PBEsol+SOC gives platinum(II) sulfide (PtS) (space group No. 131) (at 12 GPa) a computed band gap of 0.36 eV. Experiment gives PtS (P42/mmc) at ambient pressure an optical gap of 0.8 eV (300 K, direct).
HSE06@PBE gives sphalerite (zinc sulfide) a computed band gap of 3.40 eV. In the lab, ZnS (F-43m) shows a band gap of 3.6 eV (sphalerite).
LDA gives Cr₃Ga (space group No. 223) a computed band gap of 0.00 eV.
HSE06@PBE gives CuAu-ordered GaAlAs₂ a computed band gap of 1.77 eV.
HSE06@PBE predicts that RbLaO₂ (space group No. 166) (at 7.5 GPa) has a computed band gap of 4.67 eV.
PBEsol gives TiRuCN (space group P4/mmm) (on the lattice of TiHfCN) a computed band gap of 0.00 eV.
AM05 gives TiSnS₄ (space group No. 82) (at the lattice parameters of ZrSnS₄) a computed band gap of 0.84 eV.
PBE gives sphalerite-type cadmium telluride a computed band gap of 0.58 eV. Experimentally, it has a band gap of 1.5 eV (zinc blende).
PBEsol gives HfTiN₂ (space group No. 187) a computed band gap of 0.00 eV.
WC predicts that hexagonal potassium antimonide has a computed band gap of 0.44 eV. Experiment gives K3Sb (P63/mmc) a band gap of 1.1 eV (hexagonal, Na3As type, n-type).
PBE gives BeTe (space group F-43m) a computed band gap of 2.03 eV. In the lab, it shows a band gap of 2.7 eV (zincblende).
revPBE predicts that Nb₂SiAs (space group No. 194) has a computed band gap of 0.00 eV.